Calculated properties

crystal	space group	system	experiment	functional	remark	result
CaMg2PBi	P3m1, no. 156	ε_biax = +3.6% in the (11-20) plane	-	LAK	-	directional harmonic mean hole mass ⟨1/m_h*⟩⁻¹ 0.202 mₑ; strain energy per atom 18.18 meV atom⁻¹; average in-plane stress (tensile positive) 2.971 GPa
rutile HfO2	-	ε_biax = +1.2% in the (001) plane	-	DFT-LDA	-	strain energy per atom 4.154 meV atom⁻¹; average in-plane stress (tensile positive) 4.691 GPa
LiSe	P6_3/mmc, no. 194	-	-	GGA-PBEsol	doubtful: the gap is so narrow that the bands may be crossed or inverted	calculated band gap 0.0 eV
CdI2-type SnSe2	-	-	formation enthalpy = -124.7 kJ/mol (298 K)	SevenNet-l3i5+D3(BJ) (machine-learned potential)	-	formation enthalpy -0.4 eV per atom
AlGaPAs	P3m1, no. 156	ε_biax = +0.5% in the (0001) plane	-	GGA-PBEsol	doubtful	average electron effective mass 0.15 mₑ
BiAuLi2	F-43m, no. 216	-	-	r2SCAN+SOC	-	formation enthalpy -0.5 eV per atom
VS2	-	2D form, ε_xx = +1.5%, other strain components zero, x ∥ shortest lattice vector	-	GGA-PBE	-	electron affinity 5.8 eV
YAgTe2	P-421m	+2% uniaxial strain along [110]	unstrained YAgTe2 (tetragonal, AgGdTe2 type, P-421m): density = 6.45 g/cm³ (X-ray); unstrained YAgTe2 (low-temperature tetragonal, P-421m): a = 7.149, c = 4.593 Å (powder XRD)	GGA-PBEsol	-	lattice parameter along the a axis 7.006 angstrom; c-axis length 4.633 angstrom; ρ 6.601 g/cc; mean nearest-neighbour distance 2.894 angstrom; minimum first-shell distance around Y 2.965 angstrom; d_max from Y to its first coordination shell 3.156 angstrom
Al5InP4As2	Cm	-	-	r²SCAN	doubtful: it includes the strain energy of another functional's geometry	formation enthalpy -0.6 eV per atom
wurtzite GaN	P63mc	+1.5% biaxial strain in the (0001) plane	unstrained GaN (P63mc): volume = 11.52 Å³/atom (diffraction)	Stillinger-Weber (force field)	-	volume 12 A^3/atom
Ta2O5	Cmmm, no. 65	ε_biax = +0.8% in the (001) plane	-	MACE-MPA-0+D3(BJ) (machine-learned potential)	-	strain energy per atom 2.866 meV atom⁻¹; average in-plane stress (tensile positive) 4.005 GPa
wurtzite BAs	P6_3mc, no. 186	+2.4% biaxial strain parallel to (0001), zero out-of-plane strain	unstrained BAs (zincblende, F-43m): band gap = 1.83 eV (single crystal, UV-Vis transmission)	HSE06@PBE	-	calculated band gap 1.7 eV